Simulation summary

Formula, Space group, Theory, Remark, Result, expt.
alpha-Ti, P63/mmc, TPSS, -, density of states within about 0.2 eV of the Fermi energy 1.034 states/eV per atom; mean Fermi speed 2.822 10⁵ m/s; free-carrier plasma energy averaged over all directions 3.940 eV; intraband plasma energy for polarisation parallel to the basal plane 3.865 eV; c-axis Drude plasma frequency 4.085 eV; ρ0λ averaged over transport directions 11.46 10⁻¹⁶ Ω m², plasma energy = 2.52 eV (Drude fit by eye to infrared optical constants)
GaAlO3, "R3m, #160", DFT (PBEsol), doubtful, density of states within about 0.2 eV of the Fermi energy 0.056 states/eV per atom, -